First-principles data

Compound, Space group, System, Method, Remark, Result, measured
LuNbS4, I41/a, -, r2SCAN meta-GGA, -, density 4.957 g/cm^3; average nearest-neighbour interatomic distance 2.380 Å; a 6.227 Å; c lattice constant 13.69 Å; average distance between Lu and its 8 nearest neighbours 2.815 Å, -
LaS₃Se₂TeTl₃Y₂, Cm, -, HSE06 hybrid DFT, -, E_form -1.6 eV/atom, -
ZrSn2S2Se4, C2/m, at 2 GPa, r2SCAN+D3(BJ), -, lowest zone-center optical phonon frequency (negative if imaginary) 34.66 cm⁻¹, -
ZnMn3Te4, R3m, -, SevenNet-0 (machine-learned potential), not the ground state; without LO-TO splitting, top zone-centre optical mode 173 cm⁻¹, -
AsGa₄PSb₂, P3m1, -, HSE06 hybrid DFT, -, E_form -0.3 eV/atom, -
Ta2Nb5, R-3m, -, r2SCAN meta-GGA, -, D(E) averaged from about 0.2 eV below to about 0.2 eV above EF 1.354 states/eV per atom, -
Ru₂SiZr, Fm-3m, -, DFT (PBEsol), -, volume per atom 15 Å³ per atom, -
AgInTe₂, R3m, -, HSE03, -, D(E) averaged from about 0.2 eV below to about 0.2 eV above EF 0.087 states/eV per atom, -
Ga₂La, Fd-3m, -, PET-OMat-S (machine-learned potential), -, E_form -0.6 eV/atom, "Ga2La (P6/mmm): formation enthalpy -207 kJ/mol (298.15 K, liquid gallium solution calorimetry)"
CoFe₂, I4/mmm, -, HSE06 hybrid DFT, -, D(E) averaged from about 0.2 eV below to about 0.2 eV above EF 0.259 states/eV per atom; spin polarisation near the Fermi level -11.86 %; largest local spin magnetic moment μ_spin 3.204 Bohr magnetons, -
Ba2ScO3F, P4/nmm, -, r2SCAN meta-GGA, -, hole eff. mass (directional harmonic avg.) 2.048 mₑ, -
HfO₄Si, I4₁/amd, -3% biaxial strain in the (001) plane, r2SCAN meta-GGA, without LO-TO splitting, top zone-centre optical mode 1073 cm⁻¹, "unstrained HfO4Si (I41/amd): highest zone-centre phonon 1022 cm⁻¹ (powder, Raman spectroscopy)"
GaN₂Sb, R3m, -, DFT (PBEsol), -, lowest zone-center optical phonon frequency (negative if imaginary) -51.21 cm⁻¹, -
ordered In₀.₂Al₀.₈Sb, I-4, -, LAK, -, calculated energy band gap 1.5 eV, -
Cs2RbIr3S6, Cm, -, r2SCAN meta-GGA, -, calculated energy band gap 1.6 eV, -
LuN₂OTa, Fmm2, -, B3PW91, -, calculated minimum direct band gap 3.290 eV, -
ordered Ba₀.₇₅Ca₀.₂₅, P4/mmm, on the lattice of Ba3Sr, r2SCAN meta-GGA, doubtful, phonon-induced electrical resistivity parallel to the basal plane at 300 K 118.5 μΩ·cm; e-ph resistivity at 300 K (I ∥ c) 147.5 μΩ·cm; λe-ph 0.385; electron mean free path at 300 K 3.642 nm, -
LiNbO3-type O₃PbZn, -, -, DFT (PBEsol), -, volume per atom 12 Å³ per atom, -
MoTe₄V, P-6m2, -, SCAN, -, magnetic moment 0.2 Bohr magnetons per atom, -
ordered AlTe₀.₅S₀.₅, C2/m, -, r2SCAN+D3(BJ)-ATM, -, hole eff. mass (directional harmonic avg.) 0.591 mₑ; maximum zone-centre vibrational frequency of the computational cell 464.1 cm⁻¹; energy relative to the composition-weighted average of AlTe and AlS in their P-3m1 forms 39.77 meV/atom, -
La₂MgO₆Ti, R-3, -, DFT (PBEsol), without LO-TO splitting, top zone-centre optical mode 719 cm⁻¹, "La2MgO6Ti (P21/c): highest zone-centre phonon 722.2 cm⁻¹ (powder, Raman)"
RuTa₃W₂, P4/mmm, -, optB88-vdW, -, E_form -0.2 eV/atom, -
AuSn₂, Pnnm, +1.5% biaxial strain in the (010) plane, LDA (VWN), -, calculated energy band gap 0.0 eV, "unstrained AuSn2 (Pbca): band gap 0 eV (a metal, no gap)"
Pb₆SSeTe₄, C2/m, -, DFT (PBEsol), -, arithmetic mean of the Voigt and Reuss shear moduli 27.94 GPa; Young's modulus E in the Hill approximation 70.27 GPa; maximum zone-centre vibrational frequency of the computational cell 165.1 cm⁻¹; energy relative to the composition-weighted average of Pb₃SeTe₂ and Pb₃STe₂ in their P-3m1 forms 0.857 meV/atom; Voigt-Reuss-Hill Poisson ratio ν_VRH 0.257; polycrystalline longitudinal sound velocity 3.212 km s⁻¹, -
PbCdSn2S4, C2/m, -, r2SCAN meta-GGA, without LO-TO splitting, top zone-centre optical mode 253 cm⁻¹, -
Al₂CO, I-42d, -, DFT (PBEsol), without LO-TO splitting, top zone-centre optical mode 807 cm⁻¹, -
Ba₂CaNbO₆, C2/m, -4.5% uniaxial strain along [100], r2SCAN meta-GGA, -, a 9.934 Å; b-axis lattice constant 6.040 Å; c lattice constant 5.999 Å; density 5.551 g/cm^3; average nearest-neighbour interatomic distance 2.158 Å; shortest Nb–neighbor distance in the first coordination shell 1.971 Å, -
CaF₂, Fm-3m, -, PET-OMAD-S (machine-learned potential), -, "κl,avg (300 K) 8.781 W/m-K; isotropic average of the lattice thermal conductivity tensor at 300 K in the absence of isotopic disorder 8.824 W/m-K", thermal conductivity 9.5 W/(m K) (298 K)
BeHgS₂, P-4m2, -0.75% uniaxial strain along [001], DFT (PBEsol), -, volume per atom 19 Å³ per atom, -
AuBiS2, R-3m, -, HISS, -, calculated minimum direct band gap 2.642 eV, -
cubic Pt₃Zr, -, -0.75% biaxial strain in the (001) plane, r2SCAN meta-GGA, -, D(E) averaged from about 0.2 eV below to about 0.2 eV above EF 0.144 states/eV per atom; energy difference ΔE with respect to the unstrained lattice 2.150 meV/atom; direction-averaged in-plane stress σip (positive for tension) -2.867 GPa, -
SbSc₄Te₄, C2/m, -3% uniaxial strain along [001], r2SCAN meta-GGA, -, a 13.79 Å; b-axis lattice constant 4.170 Å; c lattice constant 9.883 Å; density 5.425 g/cm^3; average nearest-neighbour interatomic distance 2.904 Å; shortest Te–neighbor distance in the first coordination shell 2.888 Å, -